Simulation summary

* Ga4NAs3 (Cmmm), P = 12 GPa: PBEsol calculated band gap 0.00 eV
* AlBNP (P3m1): optB88-vdW calculated band gap 0.00 eV
* CdZnO2 (P3m1), +2.25% biaxial strain in the (0001) plane: HSE06 calculated band gap 1.48 eV
* ordered Hf0.5Zr0.5SiO4 (I-4): PBEsol calculated band gap 4.22 eV
* delafossite PdCoO2 (R-3m), -4.5% strain along the [1-100] axis, no transverse cell relaxation: PBE calculated band gap 0.00 eV; vs experiment: unstrained PdCoO2 (R-3m): band gap = 0 eV (a metal, no gap)
* SnSi2 (P-3m1): r2SCAN calculated band gap 0.00 eV
* monoclinic wolframite scandium niobate: HSEsol calculated band gap 5.01 eV; vs experiment: band gap = 4.8 eV (monoclinic wolframite-type, powder, UV-vis diffuse reflectance)
* lithium indium oxide (P3m1), lattice parameters set to LiGaO2 values: GW (G₀W₀@PBE) calculated band gap 1.60 eV; vs experiment: LiInO2 (I41/amd): optical gap = 4.0 eV (from a Tauc plot, at an unstated temperature, by diffuse reflectance, on a powder)
* ordered PbZr0.5Ti0.5O3 (R3m): revTPSS calculated band gap 2.71 eV
* PtTe2 (P-3m1): LDA+SOC calculated band gap 0.00 eV; vs experiment: PtTe2 (layered 1T, P-3m1): band gap = 0.5 eV (monolayer, scanning tunneling spectroscopy)
* Sc6Se2Te7 (C2/m): r²SCAN+D3(BJ) calculated band gap 0.97 eV
* ordered LiGa0.5Al0.5Ge (R3m): HSE06 calculated band gap 0.48 eV
* Cu2NiIn (F-43m), at 10 GPa: PBE calculated band gap 0.00 eV
* Cd5SeTe4 (I-4): GLLB-SC calculated band gap 1.40 eV; vs experiment: Cd5SeTe4 (alloy, F-43m): band gap = 1.43 eV (photoluminescence)
* ordered Mg0.5Cd0.5Te (P-4m2), uniaxially strained by -1.2% along [001]: GLLB-SC calculated band gap 2.70 eV
* ordered Ba0.5Sr0.5TiO3 (R3m), biaxially strained by -3% in the (0001) plane: PBE calculated band gap 2.21 eV; vs experiment: Ba0.5Sr0.5TiO3 (alloy, Pm-3m): optical gap = 3.2 eV (film, spin-coated at 8000 rpm on Si(100), annealed 850 C, reflectance Tauc plot)
* Mg2TiGeO6 (R3), biaxially strained by +1% in the (0001) plane: HSE06 calculated band gap 4.80 eV
* ordered InTe0.5Se0.5 (Cm), -2.4% strain along the [100] axis, no transverse cell relaxation: PBEsol calculated band gap 0.27 eV
* Ti4AlSi3 (Pm): PBEsol calculated band gap 0.00 eV
* rutile TiO2 (P42/mnm), +1% uniaxial strain along [100]: revPBE calculated band gap 1.81 eV; vs experiment: unstrained TiO2 (rutile, P42/mnm): band gap = 3.03 eV (direct forbidden)
* ordered Cs0.5Rb0.5Cl4 (Pc), (100) biaxial strain, ε∥ = +1.5%, ε⊥ = 0: HSE06@PBE calculated band gap 3.88 eV
* Mg6O4SeS (P-3m1): PBEsol calculated band gap 0.00 eV
* rock-salt scandium mononitride, -3.6% strain along the [110] axis, no transverse cell relaxation: PBE calculated band gap 0.00 eV; vs experiment: unstrained ScN (Fm-3m): band gap = 0.9 eV
* W3MoO12 (Pmm2), -1.6% biaxial strain in the (001) plane: r2SCAN calculated band gap 0.67 eV